BiRuO3 (No. 161); SevenNet-0 (machine-learned potential) (remark: doubtful: it relaxed to a cell whose proportions differ from the given one's by over 8%); softest optical mode frequency at q = 0 (negative if unstable): 75.16 cm⁻¹
SnNb2S6 (No. 164), on the lattice of SnPt2S6; PBE+D3(BJ); ⟨dNN⟩: 2.520 Å; mean bond length between the Nb site and its 6 nearest neighbours: 2.508 Å
antifluorite beryllium carbide, -1.5% uniaxial strain along [110]; HSE06@PBE; calculated bandgap energy: 1.84 eV
Li2Cr3TeO8 (No. 166), +2.25% biaxial strain in the (10-10) plane, other dimensions held; DFT (PBEsol); ⟨dNN⟩: 2.004 Å; minimum first-shell coordination distance d_min of O: 1.983 Å; longest O–neighbour distance in the first coordination sphere: 2.243 Å
amakinite (H2FeO2); LDA+U; single-crystal elastic constant C44: 31.18 GPa; maximum local spin moment: 3.436 μ_B; νH: 0.273 [measured: ordered moment = 3.5 μB (for Fe, 10 K, neutron powder diffraction)]
CuAl7 (No. 12), -1.2% biaxial strain in the (001) plane; DFT (r2SCAN); DOS within ~0.2 eV of EF: 0.346 states/eV per atom; strain energy Es: 2.593 meV atom⁻¹; ⟨σ∥⟩ (tension positive): -2.377 GPa
ZrMo3N4 (No. 164); DFT (r2SCAN); mean atomic volume: 10.5 Å³/atom
ordered WTiS1.5Se2.5 (No. 6); PBE+D3(BJ); calculated bandgap energy: 0.00 eV
Pt3IrSi4 (No. 6), -1.5% biaxial strain in the (001) plane; DFT (PBE); mean atomic volume: 14.8 Å³/atom
KAuRe2O8 (No. 82); SevenNet-l3i5 (machine-learned potential); mean atomic volume: 16.8 Å³/atom
ordered GaTe0.5Se0.25S0.25, sheet, -1% uniaxial strain along a shortest lattice vector; DFT (LDA); ionization energy: 5.50 eV
ordered Sc0.8Ga0.2N (No. 166); DFT (PBE); hole effective mass mh* harmonically averaged over directions: 0.662 m_0
Fe2Co5 (No. 139), -1% biaxial strain in the (001) plane; DFT (r2SCAN); magnetic moment per atom: 2.07 μ_B/atom
Fe2CoPt3Ni2 (No. 47); DFT (PBEsol); unit-cell parameter a: 3.711 Å; b lattice parameter: 3.774 Å; unit cell dimension c: 7.182 Å; density: 14.42 g cm⁻³; ⟨dNN⟩: 2.563 Å
Sb2AsPO8, sheet; DFT (r2SCAN); effective mass of electrons: 1.01 m_0
Cu6GaBi (No. 25); PET-OMat-S (machine-learned potential); bulk elastic modulus: 95 GPa
BiSbSeTe2, sheet; DFT (r2SCAN); ionization energy: 5.28 eV
FePtNi2 (No. 47), +0.8% biaxial strain in the (001) plane; DFT (PBEsol); longest Ni–neighbour distance in the first coordination sphere: 2.739 Å; out-of-plane strain normal to (001): -0.761 %
AuCu5I6 (No. 156), +2% biaxial strain in the (11-20) plane, other dimensions held; GFN1-xTB (tight binding); strain energy Es: 8.525 meV atom⁻¹; ⟨σ∥⟩ (tension positive): 2.133 GPa
Co2PF (No. 166); PET-OMAD-S (machine-learned potential); softest optical mode frequency at q = 0 (negative if unstable): -59.09 cm⁻¹
ZrSi3C2Ge2 (No. 8); MACE-MPA-0 (machine-learned potential); softest optical mode frequency at q = 0 (negative if unstable): 72.03 cm⁻¹
Ag2CuTi (No. 123), at 16 GPa; DFT (LDA); magnetic moment per atom: 0.35 μ_B/atom
ordered Ga0.625Al0.375N (No. 8), +2.4% biaxial strain in the (001) plane; RPBE; effective mass of electrons: 0.21 m_0
V3SbF12 (No. 229); DFT (r2SCAN); maximum local spin moment: 1.870 μ_B